Within r2SCAN+rVV10, a V_Nb^{×} center in aluminum hafnium niobium oxide AlHfNbO6 (P42nm) (36-atom cell) (remark: doubtful) is found to have a calculated widest gap near the Fermi level of 1.675 eV.

A Sb_Se center (site 2 of 5) in Zn2Cd6Se5Te3 (P3m1) (1 in 15) was studied in HSE06 hybrid DFT (remark: doubtful), where its calculated widest gap near the Fermi level equals 0.929 eV, its net spin moment of the cell equals 0.000 μB and its largest spin moment on one atom equals 0.000 μB.

the manganese tungsten oxide Mn3WO6 (R3) was studied in evGW@r2SCAN, where its calculated widest gap near the Fermi level equals 4.053 eV and its calculated gap between filled and empty levels equals 4.053 eV.

Within r2SCAN+D3(BJ)-ATM, AlGa4PSb4 (Imm2) is found to have a calculated widest gap near the Fermi level of 0.522 eV and a calculated gap between filled and empty levels of 0.522 eV.

A Li_Zn center (site 3 of 4) in cadmium zinc telluride CdZnTe2 (Cm) (1 in 12) was studied in HSE06 hybrid DFT, where its calculated widest gap near the Fermi level equals 1.635 eV and its calculated gap between filled and empty levels equals 0.000 eV.

A V_P^{×} center (site 5 of 6) in Al4GaB3P8 (Cm) (32-atom cell) was studied in HSE06 hybrid DFT (remark: doubtful: the run may have ended in a false, metastable or unconverged electronic or spin state), where its calculated widest gap near the Fermi level equals 0.604 eV, its calculated gap between filled and empty levels equals 0.000 eV, its net spin moment of the cell equals 0.000 μB and its largest spin moment on one atom equals 0.000 μB.

Within rVV10+U, a Pb_In center in indium niobium oxide InNbO4 (P2/c) (1 in 4) is found to have a calculated widest gap near the Fermi level of 1.446 eV and a calculated gap between filled and empty levels of 0.000 eV.

ramsdellite TiO2 was studied in PBEsol+U, where its calculated widest gap near the Fermi level equals 2.861 eV and its calculated gap between filled and empty levels equals 2.861 eV. When TiO2 (phase not stated) is measured, the band gap is 3.0 eV (bulk).

A Te_Cl center (site 3 of 4) in strontium chloride SrCl4 (P-1) (1 in 24) was studied in HSE06 hybrid DFT (remark: doubtful), where its calculated widest gap near the Fermi level equals 1.575 eV.

Within HSE06 hybrid DFT, a Rh_Zn center in B1 ZnO (1 in 16) (remark: doubtful) is found to have a calculated widest gap near the Fermi level of 2.070 eV. Experiment gives undoped ZnO (phase not stated) a band gap of 3.37 eV (intrinsic ZnO).

Within DD-RSH-CAM, the calcium aluminum oxide Ca2Al2O5 (Ima2) is found to have a calculated widest gap near the Fermi level of 7.182 eV and a calculated gap between filled and empty levels of 7.182 eV.

Within HSE06 hybrid DFT, a Cr_Si center in orthorhombic BeSiN2 (1 in 8) is found to have a calculated widest gap near the Fermi level of 3.659 eV, a calculated gap between filled and empty levels of 3.659 eV, a net spin moment of the cell of 2 μB and a largest spin moment on one atom of 1.750 μB.

Within HSE06 hybrid DFT, the cadmium mercury zinc sulfide Cd2HgZn3S6 (P3m1) is found to have a calculated widest gap near the Fermi level of 1.887 eV and a calculated gap between filled and empty levels of 1.887 eV.

Within r2SCAN meta-GGA, a Hg_Zn center (site 2 of 4) in 8H-ZnS (3.12% Hg) is found to have a calculated widest gap near the Fermi level of 2.450 eV and a calculated gap between filled and empty levels of 2.450 eV. When undoped ZnS (8H, P63mc) is measured, the band gap is 3.83 eV.

Within AM05, a Se_Cl center in PbFCl-type CaHCl (1 in 16) is found to have a calculated widest gap near the Fermi level of 2.993 eV and a calculated gap between filled and empty levels of 0.466 eV.

Sn substituting for In (site 1 of 6) in In3AlN4 (P3m1) (1 in 18) was studied in HSE06 hybrid DFT, where its calculated widest gap near the Fermi level equals 0.709 eV and its calculated gap between filled and empty levels equals 0.000 eV.

A P_As center (site 2 of 2) in In4As3Sb (I-42m) (1 in 12) was studied in revPBE0 (remark: doubtful: the k-mesh, or the interpolation on it, may be too coarse), where its calculated widest gap near the Fermi level equals 0.606 eV and its calculated gap between filled and empty levels equals 0.606 eV.

Within M06-SX, a Te_i^{×} center in Hf3S2Se3Te (Cm) (27-atom cell) is found to have a calculated widest gap near the Fermi level of 1.215 eV and a calculated gap between filled and empty levels of 1.215 eV.

Sc3NO3 (P21/m) was studied in LC-ωPBE, where its calculated widest gap near the Fermi level equals 7.638 eV and its calculated gap between filled and empty levels equals 7.638 eV.

Within r2SCAN+D3(BJ), a F_O center (2-fold site) in magnesium molybdenum oxide MgMoO4 (C2/c) (1 in 24) is found to have a calculated widest gap near the Fermi level of 2.388 eV and a calculated gap between filled and empty levels of 0.918 eV. Experiment gives undoped MgMoO4 (C2/m) a band gap of 4.97 eV (single crystal, optical absorption edge).

A Sb_As^{×} center (site 3 of 5) in Al6Ga2As5Sb3 (Cm) (48-atom cell) was studied in r2SCANh, where its calculated widest gap near the Fermi level equals 0.939 eV and its calculated gap between filled and empty levels equals 0.939 eV.

the strontium manganese fluoride SrMn2F6 (C2/m) was studied in HSE06 hybrid DFT (remark: not the ground state), where its calculated widest gap near the Fermi level equals 4.476 eV, its calculated gap between filled and empty levels equals 4.476 eV and its largest spin moment on one atom equals 4.397 μB.

A Ba_Ca center in calcium tin oxide Ca2SnO4 (Pbam) (1 in 8) was studied in MS0, where its calculated widest gap near the Fermi level equals 3.192 eV and its calculated gap between filled and empty levels equals 3.192 eV. Measurements on undoped Ca2SnO4 (Pbam) find a band gap of 5.05 eV.

A Ge_Sn^{×} center (3-fold site) in SnGe3S2Se2 (Cm) (32-atom cell) was studied in SOGGA11, where its calculated widest gap near the Fermi level equals 0.753 eV and its calculated gap between filled and empty levels equals 0.753 eV.

A H_i^{×} center in PH4Br (P4/nmm) (48-atom cell) was studied in PBEsol0, where its calculated widest gap near the Fermi level equals 3.151 eV, its calculated gap between filled and empty levels equals 3.151 eV and its net spin moment of the cell equals 1 μB.

Within r2SCAN+D3(BJ), In substituting for Zn (site 2 of 3) in ScZn3AlO6 (R3m) (1 in 12) is found to have a calculated widest gap near the Fermi level of 2.148 eV and a calculated gap between filled and empty levels of 0.000 eV.

Within DFT (PBEsol), the lanthanum lutetium oxide LaLuO3 (Pnma) is found to have a calculated widest gap near the Fermi level of 4.103 eV and a calculated gap between filled and empty levels of 4.103 eV. Experiment gives it an optical gap of 5.6 eV (perovskite).

Within TASK, a Sb_Al^{×} center (site 2 of 2) in gallium aluminum antimonide GaAl3Sb4 (Pmm2) (32-atom cell) (remark: doubtful) is found to have a calculated widest gap near the Fermi level of 0.480 eV.

A V_Na^{×} center (site 2 of 2) in sodium cadmium lead oxide Na2CdPbO4 (P2/m) (32-atom cell) was studied in HSE06 hybrid DFT, where its calculated widest gap near the Fermi level equals 1.483 eV, its calculated gap between filled and empty levels equals 0.024 eV, its net spin moment of the cell equals 1 μB and its largest spin moment on one atom equals 0.140 μB.

Within TASK, the lanthanum gold sulfide LaAuS2 (Pc) is found to have a calculated widest gap near the Fermi level of 2.839 eV and a calculated gap between filled and empty levels of 2.839 eV.

Within HSE06 hybrid DFT, S substituting for O in Ca4Bi2O (I4/mmm) (1 in 5) is found to have a calculated widest gap near the Fermi level of 1.482 eV and a calculated gap between filled and empty levels of 1.482 eV.

Within HSE06 hybrid DFT, AlGa2NP2 (Cm) is found to have a calculated widest gap near the Fermi level of 0.738 eV and a calculated gap between filled and empty levels of 0.738 eV.